Simulation summary

| Formula | Space group | System | Method | Theoretical band gap [eV] | experimental value |
|---|---|---|---|---|---|
| Ga2Al10AsP7Sb4 | Cm | - | hybrid DFT (HSE06) | 0.15 | - |
| TiV7O16 | P1 | - | WC | 0.00 | - |
| SrY2Ni4Ga2 | C2/m | (010) surface, 6.1 Å film | hybrid DFT (HSE06) | 0.00 | - |
| LuHOSe | P2_1/m | - | DFT (r2SCAN) | 2.59 | - |
| MgTi2Mo | - | (110) film, about 9 Å thick (on the ordered crystal's own axes), with Ca for the outermost Mg | DFT (PBEsol) | 0.00 | - |
| Y5Te (110) | P4/mmm | t_film = 10.7 Å | hybrid DFT (HSE06) | 0.00 | - |
| Ta2Ge (101) | I4/mcm | t_film = 4.0 Å | hybrid DFT (HSE06) | 0.00 | bulk Ta2Ge (phase not stated): band gap = 0 eV (a metal, no gap) |
| Ti2Bi (100) | I4/mmm | t_film = 8.1 Å | DFT (LDA) | 0.00 | - |
| Cu2I3 (010) | Cc | t_film = 12.3 Å | hybrid DFT (HSE06) | 0.00 | - |
| NbMoWCrN2 | P4mm | - | hybrid DFT (HSE06) | 0.00 | - |
| SrLa2ZrO6 | R3 | - | DD-RSH-CAM | 6.78 | - |
| ScHfGe4 (010) | Amm2 | t_film = 5.7 Å | DFT (PBEsol) | 0.00 | - |
| α-Mg2C3 (001) | - | t_film = 5.6 Å | DFT (PBEsol) | 0.82 | - |
| SrCaAuAg | - | (110) film, about 8 Å thick, with Hg for the outermost Ag | hybrid DFT (HSE06) | 0.00 | - |
| RhAuGa3 | C2/m | (110) surface, 8.7 Å film | DFT (PBEsol) | 0.00 | - |
| BaMgAuGa2 | Imm2 | - | DFT (r2SCAN) | 0.00 | - |
| zircon-type ScVO4 (110) | I4_1/amd | t_film = 12.0 Å | HISS | 4.79 | bulk ScVO4 (I41/amd): optical gap = 3.49 eV (77 K, lowest band of the luminescence excitation spectrum) |
| AuBi2F12 | P-1 | freestanding sheet, thickness 1 layer | HISS+SOC | 0.00 | - |
| GaAlSSe2 (010) | Cc | t_film = 11.5 Å | PBEsol+D3(BJ) | 2.01 | - |
| MgTaNi2 (110) | P4/mmm | t_film = 6.5 Å | DFT (r2SCAN) | 0.00 | - |
| Ni3Al (100) | Pmmn | t_film = 4.0 Å | HSE12s | 0.00 | bulk Ni3Al (phase not stated): band gap = 0 eV (metallic, no gap) |
| TaPd6Cu5 | - | (010) surface slab, approximately 12 Å in thickness, {110}-oriented with respect to the parent tetragonal axes | hybrid DFT (HSE06) | 0.00 | - |
| Na2CrF4 (010) | P2_1/c | t_film = 18.7 Å | hybrid DFT (HSE06) | 3.25 | - |
| Au2AgInSb | P3m1 | - | MS-PBEl | 0.00 | - |